- B2 lead selenide: r²SCAN+rVV10 density ρ 9.09 g/cc, E$_{hull}$ (compound itself excluded from the hull) 238 meV/atom, energy of cohesion 3.33 eV/atom, Fermi-level density of states 0.31 per eV per atom; vs measured: PbSe (Fm-3m): cohesive energy = 523 kJ/mol (heats of formation); PbSe (clausthalite, cubic, Fm-3m): density = 8.1 g/cm³ (single crystal)
- tetragonal Mn1 Sn4 in I4/mmm: r²SCAN+rVV10, from the optical spectrum ħω_p (Drude) 6.44 eV
- orthorhombic TiNiSi(210) slab, nonmagnetic calculation: r2SCAN E$_{vac}$ − E$_F$ 4.61 eV
- YMn2O5 in Pbam: r2SCAN computed electronic band gap 1.46 eV; vs measured: optical gap = 1.21 eV
- arsenopyrite-type RuSbTe, temperature: 300, mass of: Te, mass: 64.0: Boltzmann equation in r²SCAN, with Te's mass set to 64 orientation-averaged phonon thermal conductivity at room temperature from the Boltzmann transport equation using r²SCAN and a modified mass for one element 17.10 W m⁻¹ K⁻¹, maximum directional κ$_L$ at room temperature from the r2SCAN phonon Boltzmann transport equation with one element's mass modified 18.13 W m⁻¹ K⁻¹, minimum over directions of the lattice thermal conductivity κ$_l$ at room temperature from r2SCAN Boltzmann transport with mass substitution on one element 15.73 W m⁻¹ K⁻¹, κ$_{lat}$ anisotropy ratio (max/min) at room temperature from the r2SCAN phonon BTE with mass substitution on a single element 1.15, orientationally averaged lattice thermal conductivity κ$_l$ at room temperature with monoisotopic elements and mass substitution on one species (Peierls–Boltzmann equation, r2SCAN) 18.02 W m⁻¹ K⁻¹, mean phonon Γ/ω at room temperature (r2SCAN BTE, atomic mass of one species altered) 0.26 %
- Au2O(SeO3)2 in Pba2: r²SCAN+rVV10 volume per atom 14.3 Å³ per atom; vs measured: volume = 14.18 Å³/atom (diffraction)
- tetragonal Bi2 O1 Sc4 in I4/mmm: r2SCAN ratio of the two largest principal plasma energies (smaller/larger) 1, fraction of incident solar radiation absorbed by a flat surface 56 %, luminous transmittance in daylight (10 nm film) 44 %, plasmonic FOM (−Re ε/Im ε) at 633 nm 0.00, R(633 nm) 33 %, absolute reflectance anisotropy between polarizations at 633 nm 0 points
- ZrTi2 in P6/mmm, (30-31) surface: r2SCAN γ$_{surf}$ 1.98 J/m^2
- zircon-type ScVO4 in I41/amd: HSE06 computed electronic band gap 4.25 eV; vs measured: optical gap = 3.49 eV (77 K, lowest band of the luminescence excitation spectrum)
- tetragonal Ge2 Pr1 Ru2 in I4/mmm: r²SCAN+rVV10 maximum plasma frequency over all directions 5.86 eV, plasma frequency anisotropy (ω$_p$,max − ω$_p$,min) 2.19 eV
- triclinic Co5 Fe5 Mo2 Y1 in P-1: r2SCAN density ρ 8.23 g/cc, E$_{hull}$ (compound itself excluded from the hull) 181 meV/atom, energy of cohesion 4.78 eV/atom, Fermi-level density of states 0.82 per eV per atom
- triclinic O9 Sn1 V3 in P-1, element: V: PBEsol+U+V mean Hubbard parameter U from linear-response calculations 6.64 eV, linear-response inter-site V averaged over the ligands 1.52 eV, d-projected weight at the valence-band maximum (VBM) within PBEsol+U+V 42 %